First-principles data

Calculations on orthorhombic Sr₂C₇O₃Cl₂ (Amm2) with DFT-HSE06 yield a calculated smallest direct gap of 0.11 eV. Calculations on hexagonal K₃P (P6₃/mmc) with HSEsol yield a calculated smallest direct gap of 0.92 eV, a density of 1.81 g/cm^3 and a formation energy ΔEcp relative to the most competing phases of -10 meV atom⁻¹. Calculations on orthorhombic HgAgSBr (Pmma) with DFT-HSE06 yield a calculated smallest direct gap of 2.74 eV. Calculations on MgCuAs (R3) with DFT-r2SCAN yield a calculated smallest direct gap of 0.72 eV. Calculations on orthorhombic PbRbBr₃ (Pnma) with DFT-PBE yield a calculated smallest direct gap of 2.97 eV. With r2SCAN+D4, we obtain for (SO2)(SOF2) (P-1) a calculated smallest direct gap of 3.59 eV. Calculations on orthorhombic CuPS (Imm2) with HSEsol yield a calculated smallest direct gap of 1.05 eV and a density of 4.15 g/cm^3. Calculations on orthorhombic LiNa₅O₃ (Cmme) with DFT-PBE yield a calculated smallest direct gap of 2.12 eV. With DFT-HSE06, we obtain for tetragonal Ag₂RbSbTe₄ (I-42m) a calculated smallest direct gap of 0.28 eV. With HSEsol, we obtain for hexagonal BaNaSb (P6₃/mmc) a calculated smallest direct gap of 1.10 eV, a density of 4.61 g/cm^3 and a formation energy ΔEcp relative to the most competing phases of 43 meV atom⁻¹. With DFT-HSE06, we obtain for tetragonal CuRb₂CsO₂ (I4/mmm) a calculated smallest direct gap of 2.68 eV, a density of 4.29 g/cm^3 and a formation energy ΔEcp relative to the most competing phases of 28 meV atom⁻¹. Calculations on trigonal MgB₂C₂ (P-3m1) with DFT-HSE06 yield a calculated smallest direct gap of 3.93 eV, a density of 3.18 g/cm^3 and a formation energy ΔEcp relative to the most competing phases of 180 meV atom⁻¹. With DFT-HSE06, we obtain for orthorhombic BaC₂N₂ (Pnma) a calculated smallest direct gap of 6.46 eV. With HSEsol, we obtain for cristobalite-like GeSe₂ (I-42d) a calculated smallest direct gap of 2.77 eV and a density of 4.72 g/cm^3. Experimentally, GeSe2 (P21/c) has a band gap of 2.74 eV (at an unstated temperature). Experimentally, GeSe2 (layered, α-GeS2 type, P21/c) has a density of 4.39 g/cm³. With r2SCAN+rVV10, we obtain for CrOBr (Pmmn) a calculated smallest direct gap of 1.56 eV. Calculations on rhombohedral PdMg₄O₅ (R-3m) with DFT-PBE yield a calculated smallest direct gap of 1.08 eV.